Computed values

Compound; Symmetry; Case; Method; Remark; Result; measured
MgY2Ni4Si3; P-4m2; -; PBEsol; -; near-Fermi-level density of states (DOS, window half-width ≈ 0.2 eV) 0.611 states/eV per atom; -
C10F4N4S4; P2_1/c; -; HSE06+D3(BJ); doubtful: it includes the strain energy of another functional's geometry; E_form -0.18 eV/atom; -
MnFe4Co2Pt; I4/mmm; on the lattice of MnFe4Co2Ni; r²SCAN; -; "near-Fermi-level density of states (DOS, window half-width ≈ 0.2 eV) 0.423 states/eV per atom; spin polarization near the Fermi level -27.19 %; highest spin moment of any atom 2.986 Bohr magnetons; local orbital moment on the most magnetic species 0.051 Bohr magnetons"; -
Au2ZnSiS2Te2; C2; -; rSCAN; -; calculated minimum direct band gap 1.827 eV; -
ScCuSe2; R-3m; -; HSE03; -; effective mass of electrons 0.70 m0; -
IrCo2AgAl4; C2; -; BEEF-vdW; doubtful: it includes the strain energy of another functional's geometry; ΔE relative to the R-3m configuration -3.901 meV atom⁻¹; -
C12H8AgN5O3; C2; at 1 GPa; HSE06+D3(BJ); -; volume 10.3 Å^3/atom; C12H8AgN5O3 (C2) at ambient pressure: volume 11.46 Å³/atom (293 K, diffraction)
MgSbS2I; C2/m; -; HSE06; -; "density ρ 4.381 g/cm³; mean NN distance 2.585 Å; cell parameter a 13.15 Å; length of lattice vector b 3.925 Å; unit-cell edge length c 9.915 Å; conventional unit-cell parameter β 92.76 deg"; -
Ag2ZnSnS4; I-42m; at 3 GPa; HSE06; -; volume 22.1 Å^3/atom; -
InGaWO6; P-31c; -; DD-RSH-CAM; -; calculated bandgap 4.95 eV; -
Fe4PtNi; P6/mmm; +1% biaxial strain in the (0001) plane; LDA; -; magnetic moment 1.42 μ_B/atom; -
YLuIn2O6; P-3m1; -; HLE16; -; effective mass of electrons 0.42 m0; -
Li2AlGaTe4; Pc; -; HSE06; -; calculated minimum direct band gap 2.661 eV; -
BaMg2Hg3O6; C2/m; -; PBEsol; without LO-TO splitting; ω_max(Γ) 668 cm-1; -
B-Ta2O5; -; +1% biaxial strain in the (001) plane; r²SCAN; -; "strain energy Es 1.940 meV atom⁻¹; avg. in-plane stress (+ = tension) 2.851 GPa"; -
DyCu2Sn2; I4/mmm; -; PBEsol; -; "spin polarization near the Fermi level -82.51 %; highest spin moment of any atom 4.528 Bohr magnetons"; -
RhIn2; Fm-3m; -; PBEsol; -; volume 20.6 Å^3/atom; -
IF5; Cmc2_1; -; G0W0+BSE; -; "exciton binding energy (lowest direct state) 2.923 eV; optical gap (lowest bright exciton) 6.130 eV; index of refraction at 589 nm (excitons included) 1.486"; -
BaIrBi2; Cmcm; -; optPBE-vdW; doubtful: it includes the strain energy of another functional's geometry; E_form -0.42 eV/atom; -
TiMoTaC3; C2/m; -; MS-PBEl; doubtful: it includes the strain energy of another functional's geometry; ΔE relative to the Imm2 configuration 2.526 meV atom⁻¹; -
HgZn3STe3; R3m; -0.75% biaxial strain in the (0001) plane; MS-B86bl; -; "strain energy Es 1.034 meV atom⁻¹; avg. in-plane stress (+ = tension) -0.671 GPa"; -
CO2 phase III; -; -; HSE06+D3; -; calculated bandgap 8.33 eV; -
VRu4Ge3; I4/mmm; -; PBEsol; -; E_form -0.31 eV/atom; -
LiNbIrAl; F-43m; -; PBEsol; -; "cell parameter a 6.115 Å; density ρ 9.266 g/cm³; mean NN distance 2.648 Å"; -